DFT results

NiZn [Pm-3m, no. 221] (using the AgZn cell parameters) was studied in GGA-PBEsol, where its magnetization M equals 0.00 μB per atom.

Within GGA-PBEsol, InCrF4 [P-43m] (on the lattice of InTiF4) is found to have a magnetization M of 0.50 μB per atom.

Within GGA-PBEsol, YFeO3 [Pm-3m] is found to have a magnetization M of 0.50 μB per atom.

Within r²SCAN, RbKFeO2 [P2_12_12_1, no. 19] is found to have a magnetization M of 0.00 μB per atom.

Zr3V2MnB6 [Immm, no. 71] was studied in GGA-PBE, where its magnetization M equals 0.00 μB per atom.

Within vdW-DF-cx, MoReTe4 [P-6m2, no. 187] is found to have a magnetization M of 0.08 μB per atom.

Within GGA-PBEsol, FeCoB2 [P2_1/m, no. 11] (biaxially strained by -1% in the (100) plane) is found to have a magnetization M of 0.25 μB per atom.

Within PW91, rhombohedral lanthanum iron oxide is found to have a magnetization M of 0.00 μB per atom. In the lab, LaFeO3 (orthorhombic perovskite, Pnma) shows a saturation moment per atom of 0.0088 μB (single crystal, in a saturating field, weak ferromagnetic moment of canted antiferromagnet, bulk).

Within GGA-PBE, PdCrO2 [C2/m] (+3% biaxial strain in the (001) plane, other dimensions held) is found to have a magnetization M of 0.00 μB per atom.

Within r2SCAN+rVV10, VSnS2Se2 [P3m1, no. 156] (biaxially strained by -1.6% in the (0001) plane) is found to have a magnetization M of 0.18 μB per atom.

Within WC, Heusler Ni2MnSb is found to have a magnetization M of 0.96 μB per atom. Experimentally, it has a saturation moment per atom of 0.805 μB (low-temperature magnetization).

Within r2SCAN+rVV10, InVS2Se2 [P3m1] is found to have a magnetization M of 0.15 μB per atom.